First-principles data

formula; space group; system; method; calculated smallest valence-to-conduction band gap at the same k-point [eV]; measured
rhombohedral CaI₂; R-3m; atomically thin sheet, 2L; HSE06+D3; 5.473; -
triclinic CaCO₃; P-1; -; PBEsol; 5.011; -
tetragonal K₅HBr₄ (001); I4/mmm; t_film = 16.0 Å; HSE06; 4.601; -
monoclinic InNbO₄; C2/m; -; HISS; 6.295; -
rhombohedral KIrS₂ (11-20); R3m; t_film = 16.6 Å; r2SCAN; 0.701; -
monoclinic Zn₄SSe₃; Cm; -; HSE06; 2.458; -
trigonal SrBeSbH (11-20); P3m1; t_film = 4.2 Å; HSE06; 2.304; -
RhTeBr; P21/m; -; rVV10; 0.535; -
rhombohedral BaSiF₆ (11-20); R-3m; t_film = 3.6 Å; HSE06; 8.468; -
orthorhombic Zn₂SnO₄ (110); Cmmm; t_film = 4.8 Å; evGW0@r2SCAN; 4.903; -
rhombohedral BeCd₄SSe₄ (11-20); R3m; t_film = 4.1 Å; HSE06; 3.080; -
MoSSe; R3m; -; LDA; 1.682; -
rhombohedral HgAsP (11-20); R3m; t_film = 5.1 Å; mTASK; 1.847; -
Ca₄GeS₅; -; (100)-oriented slab, approximately 9 Å thick, indexed in the unit cell of the ordered structure; HSE06; 3.254; -
Ba3ZnN2O; P4/mmm; (110) surface, 11.5 Å film; r2SCAN; 0.688; -
tetragonal SrCrO₄ (001); I4₁/a; t_film = 6.1 Å; HSE06; 4.245; -
orthorhombic HgSe (100); Pmn2₁; t_film = 9.8 Å; HSE06; 0.791; bulk HgSe (F-43m): band gap = 0.0 eV (zero-gap material)
monoclinic In₂Al₃P₄Sb (010); Cm; t_film = 6.1 Å; HISS; 1.403; -
cristobalite-type GeO₂ (001); P4₁2₁2; t_film = 9.0 Å; r2SCAN; 2.728; bulk GeO2 (rutile, P42/mnm): band gap = 4.68 eV
monoclinic Ba₂Zn₂PAsO (010); Cm; t_film = 8.1 Å; r2SCAN; 1.345; -
orthorhombic KPdH (100); Cmcm; t_film = 8.2 Å; HSE06; 1.485; -
tetragonal BeH₂ (110); I-42d; t_film = 5.6 Å; r2SCAN; 4.944; -
orthorhombic LiAlSe₂ (010); Pna2₁; t_film = 4.1 Å; optB88-vdW; 3.473; bulk LiAlSe2 (Pna21): band gap = 3.6 eV (powder, optical band gap)
MoSTe; Pmmn; sheet, 2 layers; HSE06+D3; 1.635; -
monoclinic Rb₅Cl₄I (100); C2/m; t_film = 13.7 Å; HSE12; 4.357; -
monoclinic AgGaSTe; Cc; -; r2SCAN+SOC; 1.006; -
monoclinic TiRuO₃ (010); P2₁/m; t_film = 11.0 Å; HSE06; 1.899; -
alpha-Rb₂Te (010); -; t_film = 8.2 Å; vdW-DF3-opt2; 1.149; -
orthorhombic HgZn₂S₂Te (100); Imm2; t_film = 4.0 Å; HISS+SOC; 3.269; -
tetragonal Sr₂Sb₂Te (101); I4/mmm; t_film = 16.6 Å; HSE06; 0.235; -
hexagonal CsRbLa₂O₄; P-6m2; -; r2SCAN+D4; 3.596; -
tetragonal Cd₄ZnSeTe₄; I-4m2; -; PBEsol; 0.590; -